| Compound | Space group | System | Theory | Remark | Result | experiment |
|---|---|---|---|---|---|---|
| wurtzite-derived Zn$_2$PN$_3$ | - | substitutional As on the P site, 1/6 substitution | M11 | - | computed largest spacing between adjacent energy levels near the Fermi level 9.699 eV; computed HOMO-LUMO energy gap ΔE$_{HL}$ 9.699 eV | undoped Zn2PN3 (Cmc21): band gap 4.2 eV (powder, N K-edge X-ray emission and absorption spectroscopy) |
| Ba2YMoO6 | Fm-3m | - | HSE | - | computed band gap 0.00 eV | - |
| Mn2GeI6 | P-31m | neutral Mn-on-I antisite, 27-atom cell, from the pure elements | HSE | not the ground state; doubtful: it includes the strain energy of another functional's geometry | E$_f$ 2.93 eV | - |
| TaRu3Si2 | P4/mmm | (101) surface, 11.1 Å film | optB88-vdW | doubtful: it includes the strain energy of another functional's geometry | surface energy per unit area 2.62 J/m^2 | - |
| orthorhombic Ba1 Br5 P1 Sr3 | Imm2, No. 44 | - | MACE-MPA-0+D3(BJ) (machine-learned potential) | - | formation energy -2.16 eV atom⁻¹ | - |
| tetragonal Ir4 Nb3 Zn1 | P4/mmm, No. 123 | (110) facet, 4.0-Å-thick slab | HSE | - | computed band gap 0.00 eV | - |
| Sc2PAs | R-3m | Se substituting for P, 1 in 13 | optPBE-vdW | - | DOS within ~0.4 eV of E$_F$ 0.150 states/eV per atom | - |
| rhombohedral Ge2 Se1 Sn2 Te3 | R3m, No. 160 | substitutional Li on the Ge site (next to 3 Se and 3 Te), 1/8 substitution | HSE | - | computed largest spacing between adjacent energy levels near the Fermi level 0.392 eV; computed HOMO-LUMO energy gap ΔE$_{HL}$ 0.000 eV | - |